At the PBE level, WMoN2 [P3m1] (-0.75% biaxial strain in the (11-20) plane) shows a V/N of 11.8 Å3/atom.
Experiment gives Sb (P63/mmc) a volume of 25.11 Å³/atom (diffraction). At the rev-vdW-DF2 level, Sb [P63/mmc] shows a V/N of 27.1 Å3/atom.
At the PBEsol level, orthorhombic ZrSi2NbN4 [#65] shows a V/N of 10.6 Å3/atom.
According to PET-OMat-S (machine-learned potential), NbTiN2 [C2] has a V/N of 10.3 Å3/atom.
At the r2SCAN level, Nb4As3P [C2] (+1.6% biaxial strain in the (010) plane) shows a V/N of 17.5 Å3/atom.
At the SevenNet-0 (machine-learned potential) level, trigonal Sr3ZrSn2O9 [#164] shows a V/N of 14.2 Å3/atom.
According to PBE+U, tetragonal Ba2CrSO6 [#139] has a V/N of 12.7 Å3/atom.
According to r2SCAN, tetragonal Li2BiNbO6 [#83] (pressurized to 4 GPa) has a V/N of 11.7 Å3/atom.